Q: What does PBE give for Na3As-type K3As in P63/mmc?
A: The heat of formation is -0.3 eV atom⁻¹.
As measured, it has a formation enthalpy of -186.2 kJ/mol (298 K).

Q: What does r²SCAN give for GdCu4Al in Cmmm?
A: The heat of formation is -0.3 eV atom⁻¹.

Q: What does r²SCAN give for lithium hexafluorophosphate in P312?
A: The heat of formation is -2.9 eV atom⁻¹.
As measured, LiPF6 (R-3) has a formation enthalpy of -2296 kJ/mol, or -2.975 eV/atom (298.15 K).

Task: estimate the PBE result for HINa2O in P-1.
Answer: heat of formation -1.3 eV atom⁻¹

Q: What does r2SCAN+rVV10 give for lithium metavanadate in C2/c?
A: The heat of formation is -2.5 eV atom⁻¹.

Q: What does r2SCAN+rVV10 give for CsO2Tl in P41212?
A: The heat of formation is -1.1 eV atom⁻¹.

Q: What does r2SCAN+rVV10 give for N4Nb3O2Rb in P-1?
A: The heat of formation is -1.6 eV atom⁻¹.

Task: estimate the HSE06 result for Lu3TaO4N2 in P1.
Answer: heat of formation -2.8 eV atom⁻¹

Task: estimate the r²SCAN result for K2SiN2 in Ibam.
Answer: heat of formation -0.7 eV atom⁻¹

Q: What does rev-vdW-DF2 give for Ag3Ba2Br2O4 in I4/mmm?
A: The heat of formation is -1.2 eV atom⁻¹.

Q: What does r²SCAN give for KPd3 in Pm-3m?
A: The heat of formation is 0.3 eV atom⁻¹.

Q: What does r²SCAN give for O32Pb7Sr16Ti in P2/m?
A: The heat of formation is -2.4 eV atom⁻¹.

Task: estimate the r²SCAN result for Au4CsMnZn3 in Cm.
Answer: heat of formation -0.3 eV atom⁻¹

Q: What does r2SCAN+U+rVV10 give for potassium nonachlorodimolybdate(III) in R3?
A: The heat of formation is -1.7 eV atom⁻¹.

Task: estimate the r²SCAN result for LaZn in Pnma.
Answer: heat of formation -0.3 eV atom⁻¹
Experimentally, LaZn (Pm-3m) has a formation enthalpy of -60 kJ/mol (give or take 0.053, at 298 K, by solution calorimetry in tin).

Q: What does r²SCAN give for KHTeO4 in C2/c?
A: The heat of formation is -1.3 eV atom⁻¹.

Task: estimate the r²SCAN result for Cs2NaFe3As4 in Ibam.
Answer: heat of formation -0.1 eV atom⁻¹

Task: estimate the r²SCAN result for NaB2H7 in P21212.
Answer: heat of formation -0.2 eV atom⁻¹

Q: What does HSE06 give for CLa3N in C2/m?
A: The heat of formation is -0.6 eV atom⁻¹.

Task: estimate the r2SCAN+rVV10 result for Sr(OH)F·H2O in Cm.
Answer: heat of formation -2.0 eV atom⁻¹

Task: estimate the r²SCAN result for Cu4K5O9 in P1.
Answer: heat of formation -1.1 eV atom⁻¹

Task: estimate the r2SCAN+rVV10 result for NbO6Re in P-1.
Answer: heat of formation -2.2 eV atom⁻¹

Task: estimate the r2SCAN+U result for Co2Cs3O5 in Cm.
Answer: heat of formation -1.4 eV atom⁻¹

Task: estimate the r2SCANh result for N2SrZn2 in P-3m1.
Answer: heat of formation -0.4 eV atom⁻¹